First-principles data

NbP (I41md), +1.6% strain along the [110] axis, no transverse cell relaxation | DFT-PBE | calculated E_g 0.00 eV; vs measured: unstrained NbP (I41md): band gap 0 eV (a metal, no gap)
Ga3PSb2 (P3m1) | DFT-HSE06 | calculated E_g 0.00 eV
alpha-VSr2O4 | DFT-r2SCAN | calculated E_g 0.00 eV; vs measured: VSr2O4 (I4/mmm): band gap 0.2 eV (film, optical conductivity)
ordered In0.5Ga0.5S, 2D sheet | DFT (LDA) | calculated E_g 2.10 eV
Ba2ZrTiO6 (Pmm2) | DFT-r2SCAN | calculated E_g 2.79 eV; vs measured: Ba2ZrTiO6 (alloy, Pm-3m): band gap 3.3 eV (diffuse reflectance)
NbVHf2Si4 (Pmmm) | DFT-PBEsol | calculated E_g 0.00 eV
BaO2 (I4/mmm), constrained to the SrO2 lattice | GW (G0W0 from PBE) | calculated E_g 4.20 eV
Sn2GeSeTe2 (P3m1), +1.5% shear, axes [1-100] and [0001] | PBE0@PBE | calculated E_g 1.00 eV
MnVHf (Imma), +2% uniaxial strain parallel to [001] | WC | calculated E_g 0.00 eV
AlBN2 (P-6m2) | DFT-HSE06 | calculated E_g 3.70 eV
Mg4GeSiO8 (P3m1) | TPSS | calculated E_g 4.24 eV
PbGeO2 (Cmc21), constrained to the SnGeO2 lattice | SCAN | calculated E_g 1.73 eV